Task: estimate the DFT (PBE) result for HfZr₃S₈ (R3̄m).
Answer: volume 19.3 Å³/atom

Task: estimate the PET-OMat-S (machine-learned potential) result for Sc₃GaN₄ (Pmmm).
Answer: volume 11.2 Å³/atom

Q: What does DFT (PBE) give for Ga₂Al₂SnO₈ (C2/m) (+2% uniaxial strain along [001])?
A: The volume is 11.4 Å³/atom.

Task: estimate the DFT (PBE) result for Na₅Cl₃I₂ (C2/m).
Answer: volume 27.8 Å³/atom

Q: What does DFT (PBEsol) give for BST50 (P4/mmm) (+1.2% biaxial strain in the (110) plane)?
A: The volume is 12.4 Å³/atom.

As measured, unstrained TiSe (P63/mmc) has a volume of 17.06 Å³/atom (diffraction).
Task: estimate the SevenNet-l3i5 (machine-learned potential) result for titanium monoselenide (P6₃/mmc) (+1.2% biaxial strain in the (0001) plane).
Answer: volume 17.5 Å³/atom

Q: What does DFT (PBE) give for GeAs₂STe₃ (Imm2) (at 1 GPa)?
A: The volume is 27.1 Å³/atom.

In experiments on HgS (F-43m), the volume is 25.05 Å³/atom (diffraction).
Task: estimate the r2SCAN meta-GGA result for mercury sulfide (P6₃mc) (started as P63mc (form 1)).
Answer: volume 26.2 Å³/atom

Task: estimate the DFT (PBEsol) result for CuGa₂Al₃O₈ (Cm).
Answer: volume 10.7 Å³/atom

Q: What does MACE-MPA-0 (machine-learned potential) give for CsMoF₃ (Pm3̄m)?
A: The volume is 20.4 Å³/atom.

Q: What does GFN1-xTB (tight binding) give for Sn₂Si₃Ge₅ (Cm)?
A: The volume is 24.8 Å³/atom.

When unstrained In2S3 (R-3c) is measured, the volume is 21.83 Å³/atom (diffraction).
Task: estimate the PBE+D3(BJ) result for trigonal indium(III) sulfide (P3̄m1) (-2% biaxial strain in the (0001) plane).
Answer: volume 21.9 Å³/atom